Computed values

When orthorhombic InSb in Cmcm ((010) in-plane biaxial strain of +1.2%) is calculated with r2SCAN, the V/N is 29.2 Å3/atom. Measurements on unstrained InSb (F-43m) find a volume of 33.85 Å³/atom (diffraction). We ran PET-OMat-S+D3(BJ) (machine-learned potential) on tetragonal VAsO5 in P4/nmm and found that its elastic stiffness c44 is 22.29 GPa and its VRH Poisson's ratio is 0.257. We ran LDA on cubic Pb2AlTaO6 in Fm-3m and found that its V/N is 11.7 Å3/atom. When trigonal ordered ZrSSe0.5Te0.5 in P3m1 is calculated with HSE06+D3(BJ), the formation enthalpy is -1.56 eV atom⁻¹. We ran SOGGA on Zr3IrZnNiAl3 in P-6 and found that its V/N is 16.5 Å3/atom. We ran HSE06 on L12 NiPt3 (remark: doubtful) and found that its V/N is 14.4 Å3/atom. We ran SevenNet-0 (machine-learned potential) on TiCo4Ga in F-43m (remark: without LO-TO splitting) and found that its highest Γ-point phonon frequency is 395 cm-1. We ran LDA on monoclinic Na2BiInS4 in P2/m and found that its V/N is 21.6 Å3/atom. We ran DD-RSH-CAM on layered alpha-LiAlO2 and found that its calculated energy band gap is 10.61 eV. When AgMnO2 in C2/m is calculated with SCAN (remark: not the ground state), the maximum local spin moment is 3.696 μB. When BaMgBiF in P4/nmm (+2% biaxial strain in the (001) plane, other dimensions held) is calculated with MN15-L, the calculated energy band gap is 0.95 eV. Experimentally, unstrained BaMgBiF (LaOAgS-type (1111) tetragonal, P4/nmm) has a band gap of 0.9 eV (powder, diffuse reflectance). We ran r2SCAN on hexagonal CaRh3Ga2 in P6/mmm (remark: doubtful) and found that its density of states N(E) averaged over approximately EF ± 0.2 eV is 0.482 states/eV per atom.